Simulation summary

C16 Zr2Ni (I4/mcm), +1.6% (001) biaxial strain, out-of-plane dimension fixed | BLYP | calculated bandgap energy 0.00 eV; vs measured: unstrained Zr2Ni (I4/mcm): band gap = 0 eV (a metal, no gap)
InBaPI2 (P-6m2), at 6 GPa | r²SCAN | calculated bandgap energy 0.36 eV
α-GaPO4 (P3121), +3% shear strain between [1-100] and [0001] | r²SCAN+D3(BJ)-ATM | calculated bandgap energy 5.43 eV; vs measured: unstrained GaPO4 (P3121): band gap = 7.1 eV
stishovite (SiO2) (P4_2/mnm) | HSE06@PBE | calculated bandgap energy 7.31 eV; vs measured: optical gap = 8.75 eV (single crystal, 290 K, optical absorption threshold)
LaYAl2O6 (R32), -0.5% isotropic strain within the (0001) plane | LDA | calculated bandgap energy 4.48 eV
Pb2SeTe (R-3m), P = 0.5 GPa | PBE0@PBE | calculated bandgap energy 1.29 eV; vs measured: PbSe0.5Te0.5 (alloy, Fm-3m) at ambient pressure: band gap = 0.3 eV (300 K, optical gap)
In4S3Te3 (C2/m), -1% isotropic strain within the (100) plane | LDA | calculated bandgap energy 0.00 eV
HgCd3S3Se (P3m1), lattice parameters set to HgZn3S3Se values | PBE0@PBE | calculated bandgap energy 2.28 eV